Computed values

formula  space group  system  theory  remark  result  lab value
Pd3Mg2Sb  P-3m1, trigonal  -1.2% (0001) biaxial strain  DFT (PBEsol)  -  electronic DOS in a window of about ±0.2 eV centered on the Fermi energy 0.347 states/eV per atom; energy relative to the unstrained structure 3.429 meV per atom; mean in-plane stress σ∥ (positive = tensile) -2.813 GPa  -
Sb2Se2Te  R3m  -1.2% uniaxial strain along [1-100]  HSE06+D3(BJ)  -  calculated minimum direct energy gap 0.456 eV; energy relative to the unstrained structure 0.818 meV per atom; uniaxial normal stress (compression negative) -0.934 GPa  -
Ga2InB2N5  R3m, rhombohedral  1.5 GPa  HSE06 hybrid DFT  -  calculated band gap 2.2 eV  -
wurtzite AlAs  -  -  r2SCAN meta-GGA  -  theoretical density 3.697 g/cm^3; mean nearest-neighbour distance 2.456 angstrom; unit-cell edge length a 4.006 angstrom; unit cell dimension c 6.588 angstrom; shortest interatomic distance involving Al 2.456 angstrom  AlAs (cubic, F-43m): density 3.76 g/cm³ (300 K)
Al3Nb2Hf2  P6/mmm, hexagonal  -  DFT (PBEsol)  -  lowest Γ-point phonon frequency excluding acoustic modes (imaginary reported as negative) 82.47 cm^-1; basal-plane resistivity due to electron-phonon scattering at room temperature 74.33 micro-ohm cm; c-axis ρe-ph at room temperature 45.69 micro-ohm cm; electron-phonon interaction constant lambda 0.719; average distance an electron travels between collisions at room temperature 2.448 nm  -
Mn3Nb2Sc  P4/mmm, tetragonal  8 GPa  r2SCAN meta-GGA  doubtful: the cells may be in different spin or electronic states, so their differences needn't come from the stated change  average volume per atom 14 Å³/atom  -
Y4S  R-3m  -  r2SCAN+SOC  -  average volume per atom 29 Å³/atom  -
HfGeO4  Cmmm, orthorhombic  +2% (001) biaxial strain  r2SCAN meta-GGA  -  energy relative to the unstrained structure 10.46 meV per atom; mean in-plane stress σ∥ (positive = tensile) 7.837 GPa  -
SiP  R-3m  at 1.5 GPa  PBEsol+D3(BJ)  without LO-TO splitting  highest Γ-point phonon frequency 560 cm^-1  SiP (Cmc21) at ambient pressure: highest zone-centre phonon 554 cm⁻¹ (polarised Raman)
CdAu2Ce  Fm-3m, cubic  -  DFT (PBEsol)  doubtful  average band velocity magnitude at EF 2.058 10⁵ m/s; largest single-site spin moment (m_max) 0.345 μB  -
hexagonal MgCsCl3  P6_3/mmc, hexagonal  -  HSE06 hybrid DFT  -  lowest Γ-point phonon frequency excluding acoustic modes (imaginary reported as negative) 32.37 cm^-1  -
Ca4AsP11  P1  -1% biaxial strain in the (100) plane  DSH  -  calculated band gap 1.9 eV  -
SrH2CaO2BrCl  Cm, monoclinic  -  evGW0@r2SCAN  -  calculated minimum direct energy gap 7.612 eV  -
Al2Ga3InP6  P3m1, trigonal  -  MACE-MPA-0 (machine-learned potential)  -  Voigt–Reuss–Hill shear modulus 39.31 GPa; isotropic Young's modulus in the Voigt–Reuss–Hill (VRH) scheme 101.3 GPa; elastic stiffness coefficient c11 133.5 GPa; elastic stiffness coefficient c12 58.30 GPa; elastic stiffness coefficient c13 42.93 GPa; elastic stiffness coefficient c33 165.8 GPa  -
CuV3  Pm-3n, cubic  -  r2SCAN+rVV10  -  electronic DOS in a window of about ±0.2 eV centered on the Fermi energy 1.155 states/eV per atom; spin polarization near EF 35.53 %; largest single-site spin moment (m_max) 0.413 μB  -
HfAlYN2  C2/m, monoclinic  -  HSE06+D3(BJ)  -  calculated band gap 0.0 eV  -
inverse Heusler CoFe2Si  F-43m, cubic  -  DFT-LDA  -  magnetization M 1.2 μB/atom  saturation moment per atom 1.3 μB (polycrystal, 1.8 K, SQUID magnetometry)
Ga7P3As4  R3m  -  DFT (PBEsol)  -  elastic stiffness coefficient c13 35.54 GPa; elastic stiffness coefficient c33 156.2 GPa; elastic stiffness coefficient c44 41.70 GPa; ν_VRH 0.242; empirical Vickers hardness estimate 7.116 GPa; vL (polycrystal) 5.341 km s⁻¹  -
RuMoVTa  P4mm, tetragonal  -  r2SCAN+SOC  -  average volume per atom 15 Å³/atom  -
CoC2N2SeS  Cm, monoclinic  -  r2SCAN+rVV10  without LO-TO splitting  highest Γ-point phonon frequency 2172 cm^-1  -
Ti3NbGa2N2  P3m1  -  r2SCAN meta-GGA  -  average volume per atom 13 Å³/atom  -
HgZn5S3Se3  P3m1  -  DFT (PBEsol)  -  E_form -0.6 eV atom⁻¹  -
delta′-NbN  P63/mmc  +1% biaxial strain in the (11-20) plane  r2SCAN meta-GGA  -  electronic DOS in a window of about ±0.2 eV centered on the Fermi energy 0.182 states/eV per atom; average band velocity magnitude at EF 4.305 10⁵ m/s; energy relative to the unstrained structure 4.471 meV per atom; mean in-plane stress σ∥ (positive = tensile) 6.544 GPa  -
SnHf3O8  I-42m, tetragonal  -  GLLB-SC  -  calculated minimum direct energy gap 6.681 eV  -
Sr3Ba3As4P2  P-62m, hexagonal  -  DFT (PBEsol)  without LO-TO splitting  highest Γ-point phonon frequency 367 cm^-1  -
GaIn2P2As  I-4m2, tetragonal  +3% (001) biaxial strain  r2SCAN meta-GGA  -  calculated minimum direct energy gap 0.680 eV  -
LuAgO  P4/nmm  -  r2SCAN meta-GGA  -  electronic DOS in a window of about ±0.2 eV centered on the Fermi energy 0.151 states/eV per atom  -
Al3InP3Sb  Amm2, orthorhombic  -  vdW-DF-cx  -  E_form -0.3 eV atom⁻¹  -
AlV3Nb2  R-3m, rhombohedral  -  DFT-LDA  -  electronic DOS in a window of about ±0.2 eV centered on the Fermi energy 1.060 states/eV per atom  -
Al2Cd2O5  Ima2, orthorhombic  -  r2SCAN+D3(BJ)  without LO-TO splitting  highest Γ-point phonon frequency 832 cm^-1  -
Hf2TiTaN  P4/mmm  -  r2SCAN meta-GGA  -  electronic DOS in a window of about ±0.2 eV centered on the Fermi energy 0.565 states/eV per atom; Voigt–Reuss–Hill shear modulus 101.4 GPa; isotropic Young's modulus in the Voigt–Reuss–Hill (VRH) scheme 255.8 GPa; elastic stiffness coefficient c11 298.0 GPa; elastic stiffness coefficient c12 107.7 GPa; elastic stiffness coefficient c13 132.6 GPa  -
YLi2NaSb2  P-3m1, trigonal  -  r2SCAN meta-GGA  -  calculated band gap 0.2 eV  -